marcasite-type iron diselenide; MS2 (remark: doubtful: it includes the strain energy of another functional's geometry); formation enthalpy: -0.5 eV/atom; vs experiment: formation enthalpy = -108.7 kJ/mol (powder, 298.15 K, assessed thermochemical data)
PdNiIn2Sn4 (space group P-3m1); SevenNet-l3i5 (machine-learned potential); formation enthalpy: -0.2 eV/atom
RbNiFeAs2 (space group I-4m2); DFT (PBEsol) (remark: doubtful: it includes the strain energy of another functional's geometry); formation enthalpy: -0.4 eV/atom
CaSrTi2O6 (space group Amm2); MACE-MPA-0 (machine-learned potential); formation enthalpy: -3.3 eV/atom
ordered InSe0.75S0.25 (space group P3m1); DFT-LDA (remark: doubtful: it includes the strain energy of another functional's geometry); formation enthalpy: -0.5 eV/atom
ordered Nb0.5Ta0.5Co3 (space group P4/mmm); DFT-LDA; formation enthalpy: -0.3 eV/atom
MnFe2Ni9 (space group P-3m1); DFT (PBEsol); formation enthalpy: -0.1 eV/atom
LiNbO3-type lithium tantalate; DFT-LDA (remark: doubtful: it includes the strain energy of another functional's geometry); formation enthalpy: -3.0 eV/atom; vs experiment: formation enthalpy = -1416 kJ/mol (rhombohedral, powder, 298 K, oxide melt solution calorimetry with thermochemical cycle)
CoSBr (space group Pmmn); DFT (PBEsol) (remark: doubtful: it includes the strain energy of another functional's geometry); formation enthalpy: -0.6 eV/atom
W2S3Se (space group Pm); vdW-DF2; formation enthalpy: -0.9 eV/atom
Ba2InSbO6 (space group R-3); r2SCAN meta-GGA (remark: doubtful); formation enthalpy: -2.4 eV/atom
Sc2GeTe4 (space group R3m); DFT-LDA; formation enthalpy: -0.9 eV/atom